{"compound": "CaZnOSe", "space_group": "P6₃mc, hexagonal", "method": "HSE06", "theoretical direct gap E_g,dir [eV]": 3.151}
{"compound": "pyroxene-type BiGaO₃", "method": "LDA", "theoretical direct gap E_g,dir [eV]": 1.948}
{"compound": "ordered TiSn₀.₅Ge₀.₅O₄", "space_group": "Cmmm, orthorhombic", "system": "in the unit cell of Hf₂SnGeO₈", "method": "HSE06", "theoretical direct gap E_g,dir [eV]": 2.775}
{"compound": "SrTa₂S₅O", "space_group": "Cm, monoclinic", "system": "uniaxial strain ε = +1% along [001]", "method": "HSE06", "theoretical direct gap E_g,dir [eV]": 2.119}
{"compound": "Cd₄Zn₃S₅Te₂", "space_group": "R3m, rhombohedral", "system": "at p = 3 GPa", "method": "HSE06", "theoretical direct gap E_g,dir [eV]": 0.455}
{"compound": "HP1-SiS2", "space_group": "P21/c", "system": "+1.6% uniaxial strain along [010]", "method": "HSE06+D3", "theoretical direct gap E_g,dir [eV]": 4.584}
{"compound": "Ba₂GeO₄", "space_group": "I4/mmm, tetragonal", "system": "in the unit cell of Ba₂SnO₄", "method": "GW (G₀W₀@PBEsol)", "theoretical direct gap E_g,dir [eV]": 3.900}
{"compound": "InAl₂N₃", "space_group": "Cmc2₁, orthorhombic", "method": "HISS", "theoretical direct gap E_g,dir [eV]": 4.329}
{"compound": "ScBiSb₂Se₂Te₄", "space_group": "Pm, monoclinic", "method": "vdW-DF-C09", "theoretical direct gap E_g,dir [eV]": 0.698}
{"compound": "YInO3", "space_group": "Pnma", "system": "+1.6% biaxial strain in the (010) plane", "method": "HSE06", "theoretical direct gap E_g,dir [eV]": 4.178}
{"compound": "Cu2CaGeS4", "space_group": "I-42m", "method": "PBEsol+D3", "theoretical direct gap E_g,dir [eV]": 1.222}
{"compound": "ZnPbF6", "space_group": "R-3", "method": "HSE12s", "theoretical direct gap E_g,dir [eV]": 4.561}
{"compound": "Ba₃SeTe₂", "space_group": "P-3m1, trigonal", "method": "PBE0", "theoretical direct gap E_g,dir [eV]": 3.442}
{"compound": "ordered KMg₀.₅Cd₀.₅Bi", "space_group": "P-4m2, tetragonal", "method": "HSE06", "theoretical direct gap E_g,dir [eV]": 0.490}
{"compound": "BeZn₂Se₃", "space_group": "Imm2, orthorhombic", "system": "in the unit cell of BeZn₂S₃", "method": "DSH", "theoretical direct gap E_g,dir [eV]": 3.852}
{"compound": "chalcopyrite ZnSnP2", "space_group": "I-42d", "system": "+2% biaxial strain in the (001) plane, other dimensions held", "method": "HSE06", "theoretical direct gap E_g,dir [eV]": 1.496, "experiment": "ZnSnP2 (chalcopyrite, I-42d): band gap = 1.45 eV (300 K, direct, undoped)"}
{"compound": "Y6TeO12", "space_group": "R-3", "method": "HSEsol", "theoretical direct gap E_g,dir [eV]": 5.141}
{"compound": "Li₂SnO₃", "space_group": "Cmmm, orthorhombic", "system": "+2.4% strain along [100], no Poisson relaxation", "method": "HSE06", "theoretical direct gap E_g,dir [eV]": 4.217, "strain energy E_s [meV atom⁻¹]": 5.177, "axial stress under uniaxial loading (tensile positive) [GPa]": 6.404}
{"compound": "Cs₂LaBiS₄", "space_group": "P2/m, monoclinic", "method": "HSE06", "theoretical direct gap E_g,dir [eV]": 2.792}
{"compound": "Li₃NbO₄", "space_group": "I4/mmm, tetragonal", "system": "at p = 3 GPa", "method": "HSE06", "theoretical direct gap E_g,dir [eV]": 2.695}
{"compound": "ordered Mg₀.₇₅Cd₀.₂₅Te", "space_group": "P-43m, cubic", "method": "DD-r2SCANH", "theoretical direct gap E_g,dir [eV]": 3.194, "experiment": "Mg0.75Cd0.25Te (alloy, F-43m): band gap = 2.8 eV (film)"}
{"compound": "ordered AlAs₀.₈Sb₀.₂", "space_group": "Imm2, orthorhombic", "system": "in the unit cell of Ga₅As₄Sb", "method": "HSE06", "theoretical direct gap E_g,dir [eV]": 1.563}
{"compound": "ordered Mg₀.₅Cd₀.₅Se₀.₅S₀.₅", "space_group": "Pmm2, orthorhombic", "system": "(001) in-plane biaxial strain of -2.25%", "method": "r2SCAN", "theoretical direct gap E_g,dir [eV]": 1.426}
{"compound": "RbBr₃", "space_group": "P-1, triclinic", "method": "HSE06", "theoretical direct gap E_g,dir [eV]": 2.728}